First-principles data

| Formula | Space group | Case | Functional | Result | measured |
|---|---|---|---|---|---|
| NbCrB$_{4}$ | P6/mmm, hexagonal | double counting: fixed, kelvin: 600 | PBEsol+DMFT at 600 K with a fixed double counting, paramagnetic | paramagnetic DMFT band gap 0.0 eV; m*/m$_{band}$ (DMFT) 2.8; coefficient of the T-linear electronic heat capacity per formula unit in DMFT 22.7 mJ/(mol K²); long-time μ$_{loc}$ (DMFT) 1.6 Bohr magnetons; DMFT instantaneous local magnetic moment 2.43 Bohr magnetons | - |
| Ni$_{6}$Ge$_{2}$P | P$\bar{6}$2m, hexagonal | - | r²SCAN | E$_{form}$ -0.38 eV/atom | - |
| HgF2 | Pnma | - | r2SCAN+rVV10 | bulk modulus B$_{0}$ 103 GPa | HgF2 (Fm-3m): bulk modulus = 94.4 GPa (powder, high-pressure X-ray diffraction) |
| Ca$_{2}$FeClF$_{6}$ | P4/mmm, tetragonal | - | r2SCAN+U | mean atomic volume 19.5 A^3/atom | - |
| PbI2 | Pbcn | - | PBE | mean atomic volume 47.0 A^3/atom | PbI2 (R-3m): volume = 41.84 Å³/atom (diffraction) |
| TaNbMoB$_{6}$ | P$\bar{6}$m2, hexagonal | - | r²SCAN | maximum on-site magnetic moment 0.32 Bohr magnetons; net magnetization 0.00 T; absolute value of the spin polarization at E$_{F}$ 0.0 %; E(lowest non-FM order) − E(FM) -3.4 meV per magnetic atom | - |
| tetragonal CsN3 | I4/mcm | - | r2SCAN+rVV10 | ρ 3.46 g cm⁻³; formation energy with respect to competing phases -21 meV/atom; atomization energy per atom 4.04 eV/atom | density = 3.5 g/cm³ (approximate) |
| CdCl2-type CdBr$_{2}$ | R$\bar{3}$m, rhombohedral | - | vdW-DF3-opt2 | E$_{form}$ -0.86 eV/atom | formation enthalpy = -314.3 kJ/mol (C19, 298 K) |